With WC, we obtain for Pd2AuIn (space group P4/mmm) an average volume per atom of 16.5 Å^3/atom.
With r²SCAN-L, we obtain for NiCo2TiO6 (space group R3) a net magnetic moment μ of 0.20 μB per atom.
Calculations on TaMoReSe6 (space group Cm) (+1.5% shear strain between [001] and [010]) with r²SCAN+D3(BJ) yield a mean nearest-neighbor separation of 2.522 Å, a shortest Ta–neighbor distance in the first coordination shell of 2.554 Å and a maximum distance from Ta to its first-shell neighbors of 2.578 Å.
With r²SCAN+D3(BJ), we obtain for rhombohedral GeI₃ (space group R-3) an average volume per atom of 42.8 Å^3/atom.
With r²SCAN+D3(BJ), we obtain for C10H24Cu2N4O8 (space group P-1) (at 4 GPa) (remark: not the ground state) an average volume per atom of 7.2 Å^3/atom. When C10H24Cu2N4O8 (P-1) at ambient pressure is measured, the volume is 8.57 Å³/atom (123 K, diffraction).
Calculations on monoclinic C₁₀H₈As₃O₆V (space group C2) with rev-vdW-DF2 yield a calculated bandgap energy of 1.71 eV.
With r²SCAN+D3(BJ), we obtain for triclinic C₉H₈BrNO (space group P-1) (at 4 GPa) (remark: without LO-TO splitting) a highest optical phonon frequency at Γ of 3249 cm-1.
Calculations on InGa4P4Sb (space group Imm2) (+2% biaxial strain in the (001) plane) with HSE06 yield a calculated lowest direct bandgap of 0.937 eV, a strain energy Es of 6.546 meV per atom and an average in-plane stress (σxx + σyy)/2 (tensile > 0) of 2.331 GPa.
Calculations on In4PbGe3Te4 (space group Pm) (+0.75% biaxial strain in the (001) plane) with BEEF-vdW yield a strain energy Es of 0.711 meV per atom and an average in-plane stress (σxx + σyy)/2 (tensile > 0) of 0.469 GPa.
With PET-OMat-S (machine-learned potential), we obtain for rhombohedral Ni₄Nb (space group R-3m) a VRH shear modulus G of 51.70 GPa, a Young's modulus (Voigt–Reuss–Hill average) of 141.3 GPa, an elastic constant C11 of 244.4 GPa, an elastic constant C12 of 155.7 GPa, an elastic constant C13 of 113.8 GPa and an elastic constant C33 of 335.1 GPa.
With r²SCAN, we obtain for hexagonal ZnCsP (space group P-6m2) (-2.4% uniaxial strain along [1-100]) (remark: doubtful) a hole conductivity effective mass (directional harmonic mean) of 0.276 m0.
With HSE06, we obtain for tetragonal Ni₂Ca₂O₅ (space group P4/mmm) (+3.6% biaxial strain in the (110) plane, other dimensions held) a strain energy Es of 29.81 meV per atom and an average in-plane stress (σxx + σyy)/2 (tensile > 0) of 11.26 GPa.
With r²SCAN, we obtain for Nb4P5 (space group I4/m) an average volume per atom of 17.1 Å^3/atom.
Calculations on Ni8Sb2P (space group C2/m) with r²SCAN yield an average volume per atom of 12.5 Å^3/atom.
Calculations on B2 iron monoaluminide (+1.6% biaxial strain in the (111) plane, other dimensions held) with PBEsol yield a mean nearest-neighbor separation of 2.464 Å, a shortest Al–neighbor distance in the first coordination shell of 2.464 Å and a maximum distance from Al to its first-shell neighbors of 2.499 Å.
With r²SCAN, we obtain for hexagonal WC (space group P-6m2) (+1.2% uniaxial strain along [1-100]) an average transverse strain of -0.251 %.